Within r2SCAN+U, FeAl(BO3)2 in R-3 is found to have a maximum local moment m_max of 4.09 μB, a saturation magnetic polarisation Js of 0.00 T and a FM stabilisation energy against the most favourable competing order of -2 meV per magnetic atom.
Within DFT-r2SCAN, LiPt₃O₆ in Cmmm (remark: the magnetic order is undecided) is found to have a maximum local moment m_max of 0.18 μB, a saturation magnetic polarisation Js of 0.06 T, an abs(P(EF)) of 53 % and a FM stabilisation energy against the most favourable competing order of 0.6 meV per magnetic atom.
CmVO₄ in P2₁/c was studied in r2SCAN+U, where its maximum local moment m_max equals 6.50 μB, its saturation magnetic polarisation Js equals 0.00 T and its FM stabilisation energy against the most favourable competing order equals -1 meV per magnetic atom.
Ta4Fe5Sb4 in P-43m was studied in DFT-r2SCAN, where its maximum local moment m_max equals 1.93 μB, its saturation magnetic polarisation Js equals 0.11 T and its FM stabilisation energy against the most favourable competing order equals 35 meV per magnetic atom.
Within DFT-r2SCAN, Ca4Ta3NbN8 in P63/mmc (remark: the magnetic order is undecided) is found to have a maximum local moment m_max of 0.33 μB, a saturation magnetic polarisation Js of 0.14 T, an abs(P(EF)) of 38 % and a FM stabilisation energy against the most favourable competing order of 1 meV per magnetic atom.
Li₆CuB₄O₁₀ in P1̄ was studied in r2SCAN+U (remark: the magnetic order is undecided), where its maximum local moment m_max equals 0.71 μB, its saturation magnetic polarisation Js equals 0.06 T and its FM stabilisation energy against the most favourable competing order equals 0.0 meV per magnetic atom.
Within DFT-r2SCAN, Gd₂Po₂O₇ in Fd3̄m (remark: the magnetic order is undecided) is found to have a maximum local moment m_max of 6.88 μB, a saturation magnetic polarisation Js of 0.00 T and a FM stabilisation energy against the most favourable competing order of -2 meV per magnetic atom.
Within r2SCAN+U, pyrophanite (manganese titanate) is found to have a maximum local moment m_max of 4.16 μB, a saturation magnetic polarisation Js of 0.00 T and a FM stabilisation energy against the most favourable competing order of -29 meV per magnetic atom. Experimentally, it has an ordered moment of 4.6 μB (for Mn, neutron diffraction).
Within DFT-r2SCAN, Mn5FeAs4 in P-4m2 is found to have a maximum local moment m_max of 4.23 μB, a saturation magnetic polarisation Js of 0.00 T, an abs(P(EF)) of 0.00 % and a FM stabilisation energy against the most favourable competing order of -304 meV per magnetic atom.
vanadyl molybdate in P4/n was studied in r2SCAN+U+rVV10, where its maximum local moment m_max equals 0.67 μB, its saturation magnetic polarisation Js equals 0.00 T and its FM stabilisation energy against the most favourable competing order equals -8 meV per magnetic atom. Experimentally, it has an ordered moment of 0.41 μB (for V, 2 K, neutron powder diffraction).
Pb₇Mn₄O₁₅ in Pc was studied in r2SCAN+U (remark: the magnetic order is undecided), where its maximum local moment m_max equals 2.63 μB and its saturation magnetic polarisation Js equals 0.38 T.
Within DFT-r2SCAN, Na₄Fe₃NiAs₄ in P4̄2m is found to have a maximum local moment m_max of 3.05 μB, a saturation magnetic polarisation Js of 0.00 T and a FM stabilisation energy against the most favourable competing order of -206 meV per magnetic atom.